Computed values

Task: estimate the DD-r2SCANH with spin-orbit coupling result for alpha-UO3 (P-3m1).
Answer: computed band gap 2.49 eV
Experiment gives UO3 (P-3m1) a band gap of 2.26 eV (film, UV-vis spectroscopy).